Calculated properties

Calculations on CsCdClI2 in Pmmm (+1% biaxial strain in the (010) plane) with DFT-PBE (remark: doubtful) yield a hole mass (harmonic mean over directions) of 0.653 m_e.
With HSE06@PBE, we obtain for a sheet of WSeTe (uniaxial strain εxx = +0.5%, x ∥ shortest lattice vector) a theoretical band gap of 1.86 eV.
Calculations on TiNbNi₄Al₂ in P4/mmm with DFT-PBE yield a density of states within about 0.2 eV of the Fermi level of 0.857 states/eV per atom.
Calculations on Ti₂Au₃In₃ in Amm2 (P = 3 GPa) with DFT-PBEsol yield a lattice constant a of 4.693 Å, a lattice constant b of 6.050 Å, a lattice constant c of 10.06 Å, a density of 11.99 g/cm³, a mean distance to the nearest neighbour of 2.828 Å and a shortest distance from In to its first shell of neighbours of 2.854 Å.
Experiment gives unstrained KTaO3 (Pm-3m) a volume of 12.69 Å³/atom (298 K, diffraction). With DFT (LDA), we obtain for KTaO3 in Pm-3m (+3% uniaxial strain along [110]) a volume of 12.5 Å³ per atom.
Calculations on MoReS₂Te₂ in P3m1 (biaxially strained by -4.5% in the (0001) plane) with PBE+D3(BJ) yield a lattice constant a of 3.136 Å, a lattice constant c of 13.27 Å, a density of 8.841 g/cm³, a mean distance to the nearest neighbour of 2.492 Å, a shortest distance from S to its first shell of neighbours of 2.346 Å and a longest distance from S to its first shell of neighbours of 2.376 Å.
Calculations on KTlTeCl₆ in P4₂/mmc with HSE06@PBE yield a theoretical band gap of 3.00 eV.
With SevenNet-l3i5 (machine-learned potential), we obtain for Cd3CuSn2O8 in Pm a lowest optical phonon at the zone centre (negative if imaginary) of 49.54 cm⁻¹.